First-principles data

formula, space group, system, functional, remark, result, experimental value
Ca2VMnO7, Cm, "neutral vacancy on the oxygen sublattice (site 2 of 5), cell size N_atoms = 33", HSE, -, theoretical widest gap near the Fermi level 2.985 eV; theoretical gap between filled and empty levels 2.985 eV; net spin moment of the cell 8 μB; largest spin moment on one atom 2.471 μB, -
In3Ga2AlP6, Pm, "neutral vacancy on the indium sublattice (site 3 of 3), cell size N_atoms = 24", HSE, "doubtful: the moment doesn't fit the electron count, so bands are partly filled on this k-mesh", theoretical widest gap near the Fermi level 0.899 eV; theoretical gap between filled and empty levels 0.000 eV; net spin moment of the cell 2 μB; largest spin moment on one atom 0.269 μB, -
SnGeSi4N8, I-4, "neutral silicon-on-nitrogen antisite defect (next to 2 Si), cell size N_atoms = 28", B3LYP, doubtful, theoretical widest gap near the Fermi level 1.479 eV, -
BaPb2S3, P-3m1, -, DSH, -, theoretical widest gap near the Fermi level 1.937 eV; theoretical gap between filled and empty levels 1.937 eV, -
Cu2ZnSnS4, I-4, "substitutional carbon on the sulfur site, on 1 of 16 sublattice sites", DFT-LDA, -, theoretical widest gap near the Fermi level 0.247 eV; theoretical gap between filled and empty levels 0.000 eV, -
Ga2GeO5, Pnnm, -, HSE, -, theoretical widest gap near the Fermi level 4.498 eV; theoretical gap between filled and empty levels 4.498 eV, -
Pb2SSe, Pmmm, -, HSE, -, theoretical widest gap near the Fermi level 0.780 eV; theoretical gap between filled and empty levels 0.780 eV, "PbS0.5Se0.5 (alloy, Fm-3m): band gap 0.33 eV (300 K)"
CaTeO4, P2/c, "substitutional magnesium on the calcium site, on 1 of 8 sublattice sites", HSE, -, theoretical widest gap near the Fermi level 3.905 eV; theoretical gap between filled and empty levels 3.905 eV, -